We ran rev-vdW-DF2 on AuBr [P42/ncm] and found that its cell parameter a is 4.177 Å. Experiment gives AuBr (P42/ncm) a = 4.296, c = 12.146 Å (diffraction). We ran PBE on As2 Ga1 In2 Sb1 [Imm2] and found that its cell parameter a is 4.378 Å, its b-axis length is 13.07 Å, its c lattice constant is 6.196 Å, its ρ is 5.348 g/cc, its mean nearest-neighbor separation is 2.592 Å and its smallest interatomic separation is 2.507 Å. We ran PBE+D3(BJ) on lead substituting for antimony (Pb$_{Sb}$) in rhombohedral SbI$_{3}$ [R$\bar{3}$] (under -0.5% of biaxial strain in the (0001) plane, 1 in 8) and found that its cell parameter a is 7.356 Å, its c lattice constant is 20.55 Å, its average bond length at the dopant site (6 nearest neighbors) is 3.164 Å and its per-atom volume change ΔV/V$_{0}$ is -0.102 %. When Fe1 Se1 Te1 [Pmn2$_{1}$] is calculated with PBE, the cell parameter a is 3.759 Å, the b-axis length is 5.022 Å, the c lattice constant is 6.028 Å, the ρ is 7.659 g/cc, the mean nearest-neighbor separation is 2.452 Å and the smallest interatomic separation is 2.424 Å. When Mo1 S2 Se2 V1 [P$\bar{6}$m2] is calculated with PBE+D3(BJ), the cell parameter a is 3.216 Å and the c lattice constant is 12.02 Å. We ran PBEsol on carbon substituting for nitrogen (C$_{N}$) (next to 4 Al and 2 Ga) in ordered Sc$_{0.125}$Ga$_{0.125}$Al$_{0.75}$N [C2/m] (12.5% C) and found that its cell parameter a is 9.298 Å, its b-axis length is 4.163 Å, its c lattice constant is 8.302 Å, its average bond length at the dopant site (6 nearest neighbors) is 2.071 Å and its per-atom volume change ΔV/V$_{0}$ is 1.670 %. When θ-Al$_{2}$O$_{3}$ is calculated with PBEsol, the cell parameter a is 11.81 Å, the b-axis length is 2.921 Å, the c lattice constant is 5.637 Å and the β angle of the conventional unit cell is 104.1 degrees. As measured, Al2O3 (C2/m) has a = 11.86, c = 5.63 Å (powder, X-ray diffraction, on the paper's own axes). We ran PBEsol on As1 Cu1 Si1 Zr1 [P4/nmm] and found that its cell parameter a is 3.637 Å, its c lattice constant is 9.511 Å, its ρ is 6.804 g/cc, its mean nearest-neighbor separation is 2.572 Å and its smallest interatomic separation is 2.492 Å. Measurements on it find a = 3.661, c = 9.604 Å (powder X-ray diffraction). When Sc2AlN3 [P-3m1] is calculated with PBE, the cell parameter a is 3.101 Å, the c lattice constant is 7.542 Å, the ρ is 4.202 g/cc, the mean nearest-neighbor separation is 2.171 Å and the smallest interatomic separation is 2.119 Å. When ordered Hf$_{0.5}$Ti$_{0.5}$Si [P2$_{1}$/m] is calculated with PBE, the cell parameter a is 5.149 Å, the b-axis length is 3.719 Å, the c lattice constant is 6.760 Å, the ρ is 7.250 g/cc, the mean nearest-neighbor separation is 2.541 Å and the β angle of the conventional unit cell is 90.95 degrees. We ran PBE on Ga2 N3 Sc1 [P6$_{3}$mc] and found that its cell parameter a is 3.317 Å and its c lattice constant is 16.02 Å. We ran PBE on gallium substituting for silicon (Ga$_{Si}$) (next to 2 Ge and 2 Si) in C1 Ge1 Si2 [Pmm2] (1 in 16) and found that its cell parameter a is 3.238 Å, its b-axis length is 3.708 Å, its c lattice constant is 5.270 Å, its average bond length at the dopant site (4 nearest neighbors) is 2.445 Å and its per-atom volume change ΔV/V$_{0}$ is -0.514 %. When niobium substituting for titanium (Nb$_{Ti}$) in ordered Zr$_{0.5}$Ti$_{0.5}$O$_{2}$ [Pmma] (12.5% Nb) is calculated with PBEsol, the cell parameter a is 3.908 Å, the b-axis length is 3.895 Å, the c lattice constant is 10.15 Å, the average bond length at the dopant site (6 nearest neighbors) is 1.990 Å and the per-atom volume change ΔV/V$_{0}$ is 0.795 %. When S4 Se2 W3 [P3m1] is calculated with PBE+D3(BJ), the cell parameter a is 3.199 Å and the c lattice constant is 18.47 Å. We ran PBEsol on tantalum substituting for molybdenum (Ta$_{Mo}$) in Mo3 Ti1 [Pm$\bar{3}$n] (1 in 24) and found that its cell parameter a is 4.993 Å, its average bond length at the dopant site (14 nearest neighbors) is 2.912 Å and its per-atom volume change ΔV/V$_{0}$ is 0.551 %. When silver substituting for platinum (Ag$_{Pt}$) (next to 4 Fe and 8 Ni) in Fe4 Ni7 Pt5 [P$\bar{4}$m2] (20% Ag) is calculated with PBEsol, the cell parameter a is 3.655 Å, the c lattice constant is 14.79 Å, the average bond length at the dopant site (12 nearest neighbors) is 2.598 Å and the per-atom volume change ΔV/V$_{0}$ is 0.655 %. We ran r²SCAN on ordered Ta$_{0.5}$Nb$_{0.5}$P [P1] and found that its cell parameter a is 3.326 Å, its b-axis length is 6.182 Å and its c lattice constant is 6.665 Å. We ran PBEsol on a (110) film of CoCuAl2 (about 10 Å thick) and found that its cell parameter a is 4.042 Å, its b-axis length is 5.906 Å, its mean nearest-neighbor separation is 2.440 Å and its geometric thickness (center to center of the outermost atoms) is 8.252 Å. When B2 Hf1 Ta1 [P4/mmm] is calculated with r²SCAN, the cell parameter a is 3.318 Å, the c lattice constant is 4.688 Å, the ρ is 12.26 g/cc, the mean nearest-neighbor separation is 2.344 Å and the smallest interatomic separation is 2.344 Å. When bromine substituting for sulfur (Br$_{S}$) in a sheet of S2 Zr1 (1 in 24) is calculated with PBEsol, the cell parameter a is 3.628 Å, the geometric thickness (center to center of the outermost atoms) is 3.161 Å, the average bond length at the dopant site (3 nearest neighbors) is 2.829 Å and the per-atom area change ΔA/A$_{0}$ is -0.265 %. We ran LDA on antimony substituting for tellurium (Sb$_{Te}$) in ordered CdSe$_{0.5}$Te$_{0.5}$ [P$\bar{4}$m2] (12.5% Sb) and found that its cell parameter a is 4.397 Å, its c lattice constant is 6.225 Å, its average bond length at the dopant site (4 nearest neighbors) is 2.702 Å and its per-atom volume change ΔV/V$_{0}$ is -0.213 %. When a (110) film of WMo2 (about 9 Å thick) is calculated with PBEsol, the cell parameter a is 4.435 Å, the b-axis length is 9.417 Å, the mean nearest-neighbor separation is 2.649 Å and the geometric thickness (center to center of the outermost atoms) is 6.529 Å. When 2H-CaGe$_{2}$ is calculated with PBEsol, the cell parameter a is 3.993 Å, the c lattice constant is 10.04 Å, the ρ is 4.438 g/cc, the mean nearest-neighbor separation is 2.684 Å and the smallest interatomic separation is 2.542 Å. When ordered GaTe$_{0.25}$Se$_{0.75}$ [Cm] is calculated with r2SCAN+D3(BJ), the cell parameter a is 33.28 Å, the b-axis length is 3.841 Å, the c lattice constant is 6.634 Å, the ρ is 5.130 g/cc, the mean nearest-neighbor separation is 2.467 Å and the β angle of the conventional unit cell is 100.7 degrees. We ran PBE on CaCu5-type LaNi$_{5}$ and found that its cell parameter a is 4.998 Å and its c lattice constant is 3.985 Å. As measured, it has a = 5.02, c = 3.98 Å (CaCu5 type). When fluorine substituting for oxygen (F$_{O}$) in Mg1 O1 [Fm$\bar{3}$m] (3.7% F) is calculated with r²SCAN, the cell parameter a is 4.224 Å, the average bond length at the dopant site (6 nearest neighbors) is 2.209 Å and the per-atom volume change ΔV/V$_{0}$ is 2.071 %. When InAl2Sb3 [I-4m2] is calculated with r²SCAN, the cell parameter a is 4.463 Å and the c lattice constant is 18.86 Å. When oxygen substituting for phosphorus (O$_{P}$) in As1 Cd1 P1 Ti1 [R3m] (12.5% O) is calculated with PBEsol, the cell parameter a is 4.168 Å, the c lattice constant is 18.96 Å, the average bond length at the dopant site (4 nearest neighbors) is 2.392 Å and the per-atom volume change ΔV/V$_{0}$ is -1.815 %. When α-Bi2Pd [C2/m] is calculated with PBE, the cell parameter a is 12.92 Å, the b-axis length is 4.342 Å, the c lattice constant is 5.756 Å, the ρ is 11.08 g/cc, the mean nearest-neighbor separation is 2.885 Å and the β angle of the conventional unit cell is 103.2 degrees. Experiment gives it a = 12.75, b = 4.29, c = 5.67 Å (single crystal, single-crystal X-ray films, on the paper's own axes) and a density of 11.65 g/cm³ (α, X-ray density). When nitrogen substituting for oxygen (N$_{O}$) (site 4 of 4) in O3 Si1 Zn1 [Imm2] (16.7% N) is calculated with r²SCAN, the cell parameter a is 2.776 Å, the b-axis length is 10.84 Å, the c lattice constant is 5.909 Å, the average bond length at the dopant site (3 nearest neighbors) is 1.815 Å and the per-atom volume change ΔV/V$_{0}$ is 2.178 %. When Mg1 Pb1 Se1 Te1 [R3m] is calculated with r²SCAN, the cell parameter a is 4.247 Å and the c lattice constant is 21.32 Å. We ran PBEsol on ZrTiN2 [P4/mmm] and found that its cell parameter a is 3.120 Å and its c lattice constant is 4.400 Å.